With DFT-r2SCAN, we obtain for TiW2TaC4 (C2/m) a cell volume per atom of 10.5 Å³ per atom.

With MACE-MPA-0 (machine-learned potential), we obtain for MoIr5Si4 (P4/mmm) a cell volume per atom of 13.5 Å³ per atom.

Calculations on Mn4Pt3 (R3, No. 146) (at a pressure of 5 GPa) with DFT-r2SCAN (remark: not the ground state; doubtful) yield a cell volume per atom of 14.7 Å³ per atom.

Calculations on AgKF3 (Pm-3m, No. 221) with DFT-PBEsol yield a cell volume per atom of 15.9 Å³ per atom. Experimentally, AgKF3 (Cmmm) has a volume of 16.10 Å³/atom (diffraction).

Calculations on C2N2O (Cmce, No. 64) with r2SCAN+D4 yield a cell volume per atom of 17.2 Å³ per atom.

With SevenNet-0+D3(BJ) (machine-learned potential), we obtain for SiO2 (P21/c) (-3% biaxial strain in the (001) plane) (remark: doubtful) a cell volume per atom of 14.9 Å³ per atom. In experiments on unstrained SiO2 (P3221), the volume is 12.56 Å³/atom (diffraction).

Calculations on PtGe (P63/mmc, No. 194) with PET-OMat-S (machine-learned potential) yield a cell volume per atom of 17.7 Å³ per atom. In the lab, PtGe (Pnma) shows a volume of 16.08 Å³/atom (diffraction).

Calculations on NiPtOCl2 (C2/c) with MACE-MPA-0 (machine-learned potential) (remark: doubtful: it relaxed to a cell whose proportions differ from the given one's by over 8%) yield a cell volume per atom of 21.4 Å³ per atom.

With DFT-PBEsol, we obtain for RhCa2 (Fm-3m, No. 225) a cell volume per atom of 26.4 Å³ per atom.

With DFT-PBEsol, we obtain for CdCu2SiSe4 (I-42m, No. 121) a cell volume per atom of 22.0 Å³ per atom.

Calculations on CoGe (P63/mmc, No. 194) (P63/mmc before relaxation) with r2SCAN+rVV10 yield a cell volume per atom of 13.2 Å³ per atom.

Calculations on LaIn2 (Cmmm) with GAM (remark: doubtful: it relaxed to a cell whose proportions differ from the given one's by over 8%) yield a cell volume per atom of 29.1 Å³ per atom.